cubic C₄H₁₂Br₄FeP in F4̄3m, cubic by r²SCAN+D3(BJ) → average volume per atom 15.1 Å3/atom
orthorhombic GeSb₂S₂Te₂ in Pmm2, orthorhombic by r2SCAN meta-GGA → average volume per atom 29.5 Å3/atom
orthorhombic benzene (C₆H₆), biaxially strained by +0.75% in the (010) plane by rVV10 → average volume per atom 9.4 Å3/atom; vs observed: unstrained C6H6 (Pbca): volume 10.30 Å³/atom (150 K, diffraction)
tetragonal InBiTa₂O₈ in I4̄, tetragonal by r2SCAN meta-GGA → average volume per atom 12.4 Å3/atom
monoclinic Hg₂GaAlCl₄ in Cm, monoclinic by PET-OMat-S (machine-learned potential) → average volume per atom 34.4 Å3/atom
cubic ZrPt₇ in Fm3̄m, cubic, under uniaxial strain of +3% in the [111] direction by r2SCAN meta-GGA → average volume per atom 16.0 Å3/atom
tetragonal Ti₈Rh in I4/mmm, tetragonal by rVV10 → average volume per atom 16.6 Å3/atom
InGa5P2Sb4 in P3m1 by r2SCAN meta-GGA → average volume per atom 26.9 Å3/atom
Pd3TeSSe4 in P3m1 by r²SCAN+rVV10 → average volume per atom 20.2 Å3/atom
HgSnBi in I4mm by MACE-MPA-0 (machine-learned potential) → average volume per atom 29.3 Å3/atom
orthorhombic VO₂ in Fmm2, orthorhombic by HSE06+D3(BJ) → average volume per atom 10.1 Å3/atom; vs observed: VO2 (P21/c): volume 9.84 Å³/atom (diffraction)
K2NiH4 in I4/mmm by r2SCAN meta-GGA → average volume per atom 17.2 Å3/atom
IrSn2 in Fm-3m by LAK → average volume per atom 22.0 Å3/atom; vs observed: volume 21.22 Å³/atom (diffraction)
tetragonal Na₂AlBSe₄ in I4̄, tetragonal by r²SCAN-L → average volume per atom 22.8 Å3/atom
rhombohedral MnTiCl₆ in R3̄, rhombohedral by GGA-PBEsol → average volume per atom 21.6 Å3/atom
GeTiO3 in P4mm by GGA-PBEsol → average volume per atom 12.3 Å3/atom
monoclinic Rb₄ZnCdGeSn in Cm, monoclinic by HSE06 hybrid DFT → average volume per atom 39.5 Å3/atom
tetragonal NaAlGeSe₄ in I4̄, tetragonal by r2SCAN meta-GGA → average volume per atom 27.1 Å3/atom
monoclinic CrRu₂Rh₆ in C2/m, monoclinic, biaxially strained by +1.2% in the (001) plane by GGA-PBEsol → average volume per atom 13.5 Å3/atom
trigonal Co₇Pd₂ in P3̄1m, trigonal by EAM (force field) → average volume per atom 12.2 Å3/atom
trigonal AuIn₂SnBi in P3m1, trigonal by SCAN+rVV10 → average volume per atom 26.5 Å3/atom
cubic Sn₃As₄ in P4̄3m, cubic by MS2 → average volume per atom 27.3 Å3/atom
rhombohedral Pb₃Cd₂Se₅ in R3̄m, rhombohedral, under uniaxial strain of +1% in the [112̄0] direction by HSE06 hybrid DFT → average volume per atom 26.7 Å3/atom
AuSb in P21/m by GGA-PBEsol → average volume per atom 21.9 Å3/atom
triclinic In₂Ga₂B₄AsP₇ in P1, triclinic, 17% unlike-species pairs, P1 ordering by GGA-PBEsol → average volume per atom 16.6 Å3/atom
tetragonal AgAlSe₂ in P4₂/m, tetragonal by LAK → average volume per atom 31.7 Å3/atom; vs observed: AgAlSe2 (I-42d): volume 23.83 Å³/atom (diffraction)
orthorhombic MoCoGe in Pnma, orthorhombic, at p = 4 GPa by PET-MAD-S 1.6 (machine-learned potential) → average volume per atom 12.9 Å3/atom
InGa4N5 in Cm by GFN1-xTB (tight binding) → average volume per atom 13.6 Å3/atom
HgMnSeTe in P-4m2 by PET-OMat-S (machine-learned potential) (remark: not the ground state) → average volume per atom 30.9 Å3/atom
rhombohedral CuInSn₂O₆ in R3, rhombohedral by GGA-PBEsol → average volume per atom 12.4 Å3/atom
monoclinic ZnWSe₄ in C2/c, monoclinic by r²SCAN+rVV10 → average volume per atom 25.0 Å3/atom
dry ice (CO₂), at p = 2 GPa by rVV10 → average volume per atom 12.4 Å3/atom; vs observed: CO2 (Pa-3) at ambient pressure: volume 14.82 Å³/atom (150 K, diffraction)